When tetragonal AgCsSe (P4/nmm) is calculated with r2SCAN+SOC, the volume per atom is 31 Å³/atom.

When rhombohedral BiFeO3 (R3c) (-1.5% strain applied along the [0001] axis) is calculated with MACE-MPA-0 (machine-learned potential), the volume per atom is 13 Å³/atom. In experiments on unstrained BiFeO3 (R3c), the volume is 12.46 Å³/atom (298 K, diffraction).

We ran SOGGA on monoclinic AsGa3PSb (Cm) and found that its volume per atom is 23 Å³/atom.

We ran OFR2 on tetragonal AgGaMg6 (I4/mmm) and found that its volume per atom is 20 Å³/atom.

We ran r²SCAN on ScAgSe2 (P3m1) and found that its volume per atom is 24 Å³/atom.

We ran MS1 on rhombohedral AsO3Sc (R3m) and found that its volume per atom is 15 Å³/atom.

When rhombohedral CsLaSTe (R3m) is calculated with r²SCAN, the volume per atom is 38 Å³/atom.

We ran GGA-PBEsol on rhombohedral BaFNSr (R3m) and found that its volume per atom is 20 Å³/atom.